Calculated properties

MnAgF6 (space group R-3), on the lattice of ReAgF6; DFT-r2SCAN; average distance from each atom to its closest neighbor: 1.879 Å; mean distance between the manganese site and the 6 closest atoms: 1.828 Å
C4H10Cl2N10Zn (space group C2/c), +1.2% equibiaxial strain in (001); r2SCAN+D3(BJ); mean atomic volume: 10.9 Å³ per atom; vs measured: unstrained C4H10Cl2N10Zn (C2/c): volume 11.06 Å³/atom (120 K, diffraction)
AuEuFTe (space group P4/nmm); PBEsol+U; net magnetization: 1.75 μB/atom
Bi2Mn6Ni (space group P-62m), -1% equibiaxial strain in (10-10); DFT-HSE06; DOS within ~0.2 eV of EF: 0.176 states/eV per atom; maximum spin magnetic moment on a single atom: 4.486 Bohr magnetons; strain energy per atom: 0.977 meV per atom; average in-plane stress (tensile positive): -0.751 GPa
AuMn2RuSb2 (space group P-4m2); DFT-PBEsol; unit-cell parameter a: 4.297 Å; c-axis length: 6.270 Å; ρ: 9.343 g cm⁻³; average distance from each atom to its closest neighbor: 2.620 Å; minimum distance from Sb to its nearest neighbors: 2.593 Å; maximum first-shell bond length around antimony: 3.321 Å
Al10NbW (space group P312); DFT-r2SCAN; ρ: 4.867 g cm⁻³; average distance from each atom to its closest neighbor: 2.755 Å; unit-cell parameter a: 4.911 Å; c-axis length: 8.928 Å; mean distance between the niobium site and the 12 closest atoms: 2.813 Å
C2Cl4N3P (space group Cmcm), -0.5% equibiaxial strain in (001); HSE06+D3 (remark: doubtful); conduction-band effective mass: 4.58 m_0
KS (space group P-62m); DFT-r2SCAN; theoretical minimum direct band gap: 2.169 eV
SrCd4Mg (space group P4/mmm); HISS; DOS within ~0.2 eV of EF: 0.375 states/eV per atom
BaFeLa2S5 (space group I4/mcm), spins antiparallel between neighbouring (101) planes; DFT-HSE06; mean atomic volume: 24.3 Å³ per atom
CoRuSi (space group P4/nmm); PBEsol+DMFT; theoretical band gap: 0.00 eV
MgTe3Zn2 (space group Cm); DFT (LDA) (remark: doubtful: it includes the strain energy of another functional's geometry); relative energy vs. Cc ordering: 6.466 meV per atom